Computed values

In the lab, Yb (Fm-3m) shows a = 5.46 Å (fcc, 298 K). Calculations on ytterbium (Yb) [Fm-3m] with vdW-DF3-opt2 yield a cell parameter a of 5.088 Å.
Experimentally, UO2 (Fm-3m) has a = 5.47 Å (cubic). Calculations on UO2 [Fm-3m] with BEEF-vdW yield a cell parameter a of 5.457 Å.
As measured, CsH2PO4 (P21/m) has a = 7.912, b = 6.383, c = 4.882 Å (295 K, on the paper's own axes). Calculations on cesium dihydrogen phosphate (CsH$_2$PO$_4$) [P2$_1$/m] with r2SCAN0 yield a cell parameter a of 4.896 Å, a lattice parameter b of 6.283 Å, a c lattice constant of 7.877 Å and an angle between the a and c axes of 108.32 degrees.
In experiments on CaSe (Fm-3m), a = 5.916 Å (X-ray diffraction). With PBE0, we obtain for rock salt calcium selenide [Fm-3m] a cell parameter a of 5.945 Å.
Experimentally, Sb (R-3m) has a = 4.307, c = 11.273 Å (rhombohedral, hexagonal axes). With rev-vdW-DF2, we obtain for rhombohedral antimony [R-3m] a cell parameter a of 4.368 Å and a c lattice constant of 11.368 Å.
Calculations on indium hydroxide (In(OH)$_3$) [R-3] with PBEsol yield a cell parameter a of 11.224 Å.
Measurements on CSTi2 (P63/mmc) find a = 3.21, c = 11.22 Å (MAX phase). With optB88-vdW, we obtain for CSTi$_2$ [P6$_3$/mmc] a cell parameter a of 3.207 Å and a c lattice constant of 11.249 Å.
In experiments on NbB (Cmcm), a = 3.298, b = 8.724, c = 3.166 Å (diffraction, on the paper's own axes). Calculations on CrB-type niobium monoboride with vdW-DF3-opt2 yield a cell parameter a of 3.294 Å, a lattice parameter b of 8.724 Å and a c lattice constant of 3.161 Å.
Calculations on niobium pentabromide (NbBr$_5$) [P-1] with r2SCAN+rVV10 yield a cell parameter a of 6.485 Å, a lattice parameter b of 7.067 Å, a c lattice constant of 9.614 Å, a lattice angle α of 108.93 degrees, an angle between the a and c axes of 90.89 degrees and a lattice angle γ of 116.15 degrees.
In experiments on Ba5O15Ta4 (P-3m1), a = 5.789, c = 11.82 Å (298 K, powder X-ray diffraction). Calculations on hexagonal perovskite Ba$_5$O$_{15}$Ta$_4$ with optB86b-vdW yield a cell parameter a of 5.796 Å and a c lattice constant of 11.816 Å.
As measured, GaInO3 (P63/mmc) has a = 3.31, c = 12.039 Å (diffraction). Calculations on GaInO$_3$ II with RPBE yield a cell parameter a of 3.393 Å and a c lattice constant of 12.330 Å.
When RuO2 (Pa-3) is measured, a = 4.859 Å (time-of-flight neutron powder diffraction). Calculations on RuO2 [Pa-3] with HSE06+D3 yield a cell parameter a of 4.821 Å.
In the lab, Sc5Ge3 (P63/mcm) shows a = 7.939, c = 5.883 Å (Mn5Si3 type, x-ray diffraction). With HSE06, we obtain for the scandium germanide Sc$_5$Ge$_3$ [P6$_3$/mcm] a cell parameter a of 7.928 Å and a c lattice constant of 5.900 Å.
Experimentally, CdP2 (P43212) has a = 5.29, c = 19.74 Å (tetragonal, ZnP2 type). With r2SCAN0, we obtain for tetragonal cadmium diphosphide a cell parameter a of 5.300 Å and a c lattice constant of 19.778 Å.
Experimentally, ReB2 (P63/mmc) has a = 2.9, c = 7.478 Å (hexagonal, powder). Calculations on hexagonal ReB2 [P63/mmc] with PBE+D3 yield a cell parameter a of 2.888 Å and a c lattice constant of 7.459 Å.
As measured, Mn2P2O7 (C2/m) has a = 6.62, b = 8.578, c = 4.538 Å (powder, 296 K, X-ray diffraction, on the paper's own axes). Calculations on thortveitite-type manganese pyrophosphate with r2SCAN+D3 (remark: D3 may have made this false) yield a cell parameter a of 6.614 Å, a lattice parameter b of 8.532 Å, a c lattice constant of 4.529 Å and an angle between the a and c axes of 102.64 degrees.
Calculations on O$_{12}$Rb$_2$Se$_4$Zn$_3$ [P2$_1$/c] with HSE06 yield a cell parameter a of 14.175 Å, a lattice parameter b of 7.256 Å, a c lattice constant of 15.082 Å and an angle between the a and c axes of 95.15 degrees.
In the lab, KLuW2O8 (C2/c) shows a = 10.576, b = 10.214, c = 7.487 Å (single crystal, single-crystal X-ray diffraction, on the paper's own axes). Calculations on monoclinic potassium lutetium tungstate with r2SCAN+rVV10 yield a cell parameter a of 10.542 Å, a lattice parameter b of 10.196 Å, a c lattice constant of 7.450 Å and an angle between the a and c axes of 130.65 degrees.
Measurements on CsLu7S11 (Cmce) find a = 15.228, b = 13.357, c = 18.777 Å (293 K, diffraction, on the paper's own axes). With HSE06+D3, we obtain for the cesium lutetium sulfide CsLu$_7$S$_{11}$ [Cmce] a cell parameter a of 15.064 Å, a lattice parameter b of 13.238 Å and a c lattice constant of 18.580 Å.
Measurements on CuP2 (P21/c) find a = 5.8, b = 4.806, c = 7.526 Å (X-ray diffraction, on the paper's own axes). Calculations on copper diphosphide (CuP$_2$) [P2$_1$/c] with rVV10 yield a cell parameter a of 5.826 Å, a lattice parameter b of 4.880 Å, a c lattice constant of 7.639 Å and an angle between the a and c axes of 112.21 degrees.
In experiments on KBH4 (P42/nmc), a = 4.684, c = 6.571 Å (diffraction). With revPBE, we obtain for potassium borohydride (KBH$_4$) [P4$_2$/nmc] a cell parameter a of 4.907 Å and a c lattice constant of 6.877 Å.
In experiments on Pt3Y (Pm-3m), a = 4.075 Å (ordered Cu3Au type). With PBE+D3, we obtain for AuCu3-type Pt$_3$Y a cell parameter a of 4.073 Å.
Experimentally, TbFeO3 (Pnma) has a = 5.602, b = 7.635, c = 5.326 Å (diffraction, on the paper's own axes). With r2SCAN+U, we obtain for orthoferrite TbFeO$_3$ a cell parameter a of 5.609 Å, a lattice parameter b of 7.638 Å and a c lattice constant of 5.297 Å.
In the lab, YB6 (Pm-3m) shows a = 4.08 Å (CaB6 type). With MS2, we obtain for yttrium hexaboride (YB$_6$) [Pm-3m] a cell parameter a of 4.082 Å.